Computed values

Formula  Space group  System  Theory  Volume [Å3/atom]  measured
CaSe  R3m, #160  -  PBEsol  25.7  -
NaAgGa2Te4  I-4  -2.25% biaxial strain in the (001) plane  HSE06  32.2  -
rock-salt InN  -  (110) in-plane biaxial strain of -2.4%  LDA  11.8  unstrained InN (P63mc): volume 15.39 Å³/atom (diffraction)
ordered Ge₀.₁₂₅Si₀.₈₇₅  Pmm2, #25  -  r²SCAN  20.4  -
Ge₃Sn₆C  R3m, #160  -  r2SCAN+SOC  27.5  -
HgPbS₂  C2/m, #12  -  rVV10  24.6  -
ZnCsSbBr₄Cl₂  C2, #5  -  r²SCAN  37.0  -
PtRh₂Sc₃  P4/mmm, #123  -  rev-vdW-DF2  16.9  -
ordered SrMg₁.₅Cd₀.₅InSn  C2, #5  -  PBEsol  27.1  -
In₃CuIrTi₃  P6̄, #174  -  HSE06  17.6  -
CuInTe2  I-42d  -  PET-OMAD-S (machine-learned potential)  29.7  volume 29.33 Å³/atom (diffraction)
C15 Cr₂Nb  Fd3̄m, #227  +1.2% axial strain in the [110] direction  r²SCAN  13.8  unstrained Cr2Nb (Fd-3m): volume 14.13 Å³/atom (diffraction)